First-principles data

InGa3Al4As8 (R3m) was studied in HSE06, where its theoretical minimum direct band gap equals 1.443 eV.
Cd4OS3 (Pmn21) (-1.5% uniaxial strain parallel to [100]) was studied in HSE06, where its theoretical band gap E_g equals 1.74 eV.
Within PBEsol, Ba3CaPb2O8 (P-3m1) is found to have a theoretical band gap E_g of 1.82 eV.
Within HSE06, W4Mo3 (R-3m) (+2.4% biaxial strain in the (0001) plane, other dimensions held) is found to have a theoretical band gap E_g of 0.00 eV.
Co2AgNi2Al5 (Amm2) was studied in PBEsol, where its atomic volume equals 12.4 A^3/atom.
Bi2MoO6 (Aea2) was studied in HSE06, where its theoretical band gap E_g equals 3.04 eV. In the lab, Bi2MoO6 (orthorhombic Aurivillius (gamma), Pca21) shows a band gap of 2.48 eV (powder, UV-vis diffuse reflectance).
CrOF2 (P4/mmm) was studied in PBEsol (remark: not the ground state), where its elastic modulus C12 equals 17.89 GPa, its elastic modulus C13 equals 33.75 GPa, its elastic modulus C44 equals 50.87 GPa, its max. atomic spin moment m_s equals 1.980 μB, its Voigt-Reuss-Hill Poisson ratio ν_VRH equals 0.273 and its v_L (polycrystal) equals 8.553 km/s.
Ta4FeCu3 (P4/mmm) was studied in optB88-vdW, where its theoretical band gap E_g equals 0.00 eV.